HSE06 predicts that the (101) surface of SrZn2As2 (I4/mmm) (11.5 Å film) has an E_surf of 0.5 J/m2.

HSE06 gives the (110) MnP-type PtGe surface (Pnma, orthorhombic) (4.7 Å thick film) a theoretical bandgap of 0.0 eV. Experimentally, bulk PtGe (Pnma) has a band gap of 0 eV (a metal, no gap).

r2SCAN+rVV10 predicts that HfZr3Fe4Cu2 (P1) has a cell volume per atom of 15 Å3/atom.

HISS predicts that the (110) ordered Hf0.4Zr0.6N surface (I4/mmm, tetragonal) (9.1 Å thick film) has a theoretical bandgap of 0.0 eV.

r2SCAN gives the (010) BaSrMgAs2 surface (Cmc21, orthorhombic) (17.3 Å thick film) a valence band maximum below the vacuum level of 2.8 eV.

r2SCAN+rVV10 gives C substituting for N (site 2 of 2) in TaCrN (P31m) (1 in 9) a substitutional energy of 1.0 eV.

r2SCAN gives the neutral point defect Cd_i in Cd5ZnS3Se3 (Pm, monoclinic) (simulation box of 24 atoms) a greatest distance moved by any host atom of 0.282 Å.

HSE12 gives Hf4N5 (I4/m, tetragonal) a density of states within about 0.4 eV of the Fermi energy of 0.145 states/eV per atom.

r2SCAN gives the (100) KNaSmTaO5 surface (P4/nmm, tetragonal) (11.3 Å thick film) (remark: doubtful: the cells may differ in a second way, such as a distortion that only some of them made, so their differences needn't come from the stated change) an E_vac − E_F of 3.0 eV.

HSE06+D3(BJ) predicts that the point defect S_Br in NbOCl2Br (C2, monoclinic) (1-in-6 replacement) (remark: doubtful) has a theoretical largest E_g near the Fermi energy of 1.818 eV.

PBEsol gives the (110) surface of anatase HfO2 (I41/amd) (5.6 Å film) an E_surf of 1.7 J/m2.

r2SCAN gives the neutral point defect Cu_Ni in Ni3Cu3S8 (R-3m, rhombohedral) (simulation box of 28 atoms) a density of states within about 0.4 eV of the Fermi energy of 0.636 states/eV per atom.